First-principles data

Within HSEsol, WIr₄Ag₃ (I4/mmm, tetragonal) is found to have a DOS near E_F (about ±0.2 eV) of 0.682 states/eV per atom.
Within r²SCAN, SrNb2O6 (P-31m) (-2.4% biaxial strain in the (0001) plane) (remark: doubtful: two programs disagree under PBEsol) is found to have a strain energy of 17.03 meV/atom.
Hf₂FePdP₂ (P4̄m2, tetragonal) was studied in B1WC, where its theoretical bandgap equals 1.43 eV.
SrPb3Ti4O12 (Amm2) was studied in r²SCAN, where its orientationally averaged effective hole mass (harmonic average) equals 0.646 m_0.
As measured, C6H4N2O4 (P21/c) has a = 5.684 Å (single crystal, single-crystal diffraction, on the paper's own axes). Within HSE06+D3, C₆H₄N₂O₄ (P2₁/c, monoclinic) (remark: doubtful: the cell may not be fully relaxed) is found to have a unit cell dimension a of 5.580 Å, a lattice constant c of 12.13 Å and a conventional unit cell angle β of 115.1 degrees.
Within r²SCAN, Cd₃Sn₂Se₃TeS (Cm, monoclinic) is found to have an orientationally averaged effective hole mass (harmonic average) of 1.355 m_0.
Within HSE06+BSE, Na₅InF₈ (I4̄, tetragonal) is found to have an exciton binding energy (lowest direct state) of 2.051 eV, an optical gap (lowest bright exciton) of 4.794 eV, a strong-absorption onset (α = 10 μm⁻¹) of 5.147 eV, a reflectance at 589 nm of 4.089 % and an index of refraction at 589 nm of 1.507.
LaScCu₂O₄ (P3̄m1, trigonal) was studied in r²SCAN, where its G_Hill equals 27.46 GPa, its Young's modulus (Voigt–Reuss–Hill average) equals 76.53 GPa, its elastic modulus C11 equals 153.6 GPa, its elastic modulus C12 equals 77.86 GPa and its elastic modulus C13 equals 96.39 GPa.